First-principles data

* SnGeSi2O8 (space group P1), +3% (001) biaxial strain, out-of-plane dimension fixed: HSE06@PBE calculated smallest direct gap 4.859 eV
* Sc2InN3 (space group I4/mmm), (001) in-plane biaxial strain of -1.5%: DFT-PBE volume 11.9 Å³ per atom
* TiTa5Ru6 (space group P2/m): RPBE density of states within about 0.4 eV of the Fermi level 0.612 states/eV per atom
* TaNiAl (space group Cmmm): WC calculated band gap 0.00 eV
* Mg5Cd3S8 (space group Cmm2): DFT-PBEsol formation energy -1.11 eV per atom
* orthorhombic TaNi3, uniaxially strained by -2.4% along [010]: DFT-PBE volume 12.2 Å³ per atom; vs lab value: unstrained TaNi3 (Pmmn): volume 12.34 Å³/atom (diffraction)
* HfZrPtAl (space group F-43m): DFT-PBEsol density of states within about 0.2 eV of the Fermi level 1.543 states/eV per atom, mean Fermi velocity 2.434 10⁵ m/s
* NbMoN2 (space group P-6m2), at 2.5 GPa: DFT-PBEsol calculated band gap 0.00 eV
* NbAs (space group I4_1md), (100) in-plane biaxial strain of -1.5%: PET-OMat-S (machine-learned potential) volume 17.6 Å³ per atom; vs lab value: unstrained NbAs (I41md): volume 17.39 Å³/atom (diffraction)
* Cs2CoSe2 (space group Ibam): DFT-PBE (remark: not the ground state) magnetic moment 0.60 μB per atom
* SrSnO3 (space group R-3), uniaxially strained by -3% along [0001]: PBE+D3 calculated band gap 2.51 eV; vs lab value: unstrained SrSnO3 (perovskite, Pnma): optical gap 4.06 eV
* GeCrTe3, sheet, biaxial in-plane strain ε = +2%: DFT-r2SCAN calculated band gap 0.89 eV
* SnCoZr2Ge3 (space group Cmcm): DFT-PBE lattice constant a 3.952 Å, lattice constant b 33.01 Å, lattice constant c 3.923 Å
* YPbPS (space group P4/mmm), -4.5% (001) biaxial strain, out-of-plane dimension fixed: r2SCAN+rVV10 (remark: doubtful) density of states within about 0.2 eV of the Fermi level 0.052 states/eV per atom
* alpha-quartz SiO2 (space group P3_221), ε = +3% along [1-100], all other strain components zero: rigid-ion Morse (force field) lowest optical phonon at the zone centre (negative if imaginary) 150.5 cm⁻¹
* In4O4SeS (space group P-6m2), -0.5% biaxial strain in the (0001) plane: AM05 energy relative to the unstrained cell 0.477 meV/atom, mean in-plane stress, positive in tension -0.992 GPa